Computed values

[HSE] BaY2ZnO5 (space group Pnma, orthorhombic): lattice parameter a = 12.308 Å, lattice parameter b = 5.697 Å, c = 7.078 Å [measured: a = 12.337, b = 5.709, c = 7.07 Å (powder X-ray Rietveld refinement, on the paper's own axes)]
[r2SCANh] Ba3Dy2P4S16 (space group Pbcn): lattice parameter a = 19.267 Å, lattice parameter b = 10.342 Å, c = 12.691 Å [measured: a = 19.112, b = 10.265, c = 12.602 Å (293 K, diffraction, on the paper's own axes)]
[DFT-LDA] CrB-type NbB: lattice parameter a = 3.259 Å, lattice parameter b = 8.644 Å, c = 3.132 Å [measured: a = 3.297, b = 8.722, c = 3.165 Å (on the paper's own axes)]
[optB86b-vdW] rutile NiF2 (space group P42/mnm): lattice parameter a = 4.662 Å, c = 3.080 Å [measured: a = 4.65, c = 3.083 Å (rutile)]
[optB88-vdW] Na2CdGe2S6 (space group Cc, monoclinic): lattice parameter a = 7.271 Å, lattice parameter b = 12.721 Å, c = 11.672 Å, unit cell parameter beta = 98.34 °
[r2SCAN+D3] Na2W2O7 (space group Cmce): lattice parameter a = 7.201 Å, lattice parameter b = 11.788 Å, c = 14.613 Å [measured: a = 7.216, b = 11.899, c = 14.716 Å (diffraction, on the paper's own axes)]
[HSE06+D3] LuSi (space group Cmcm, orthorhombic): lattice parameter a = 4.090 Å, lattice parameter b = 10.130 Å, c = 3.705 Å [measured: a = 4.15, c = 3.75 Å (on the paper's own axes)]
[r2SCAN0] rhombohedral NdAlO3: lattice parameter a = 5.303 Å, c = 12.843 Å [measured: a = 5.322, c = 12.929 Å (neutron powder diffraction)]
[revPBE+D3] Rh2VSn (space group I4/mmm, tetragonal): lattice parameter a = 4.008 Å, c = 7.293 Å [measured: a = 4.062, c = 7.291 Å (tetragonally distorted Heusler)]
[vdW-DF-cx] α-KHF2: lattice parameter a = 5.688 Å, c = 6.805 Å [measured: a = 5.68, c = 6.82 Å (F5_2 type)]
[r²SCAN] Sn2P2Se6 (space group P21/c, monoclinic): lattice parameter a = 6.892 Å, lattice parameter b = 7.844 Å, unit cell parameter beta = 124.21 ° [measured: a = 6.81, b = 7.679, c = 11.706 Å (diffraction structure determination, on the paper's own axes)]
[DFT-LDA] cubic BaZrO3: lattice parameter a = 4.147 Å [measured: a = 4.193 Å (cubic perovskite)]
[r2SCAN+D3] Tl2Cd2(SO4)3 (space group P213, cubic) (remark: D3 may have made this false): lattice parameter a = 10.400 Å [measured: a = 10.385 Å (langbeinite)]
[DFT-LDA] gamma-CuTi-type TiAg: lattice parameter a = 2.838 Å, c = 7.951 Å [measured: a = 2.903 Å]
[r²SCAN] Sc5Ge3 (space group P63/mcm): lattice parameter a = 7.941 Å, c = 5.907 Å [measured: a = 7.94, c = 5.88 Å (hexagonal)]
[PBE+D3] Zr5Pb3 (space group P63/mcm, hexagonal): lattice parameter a = 8.559 Å, c = 5.794 Å [measured: a = 8.529, c = 5.864 Å (D8_8)]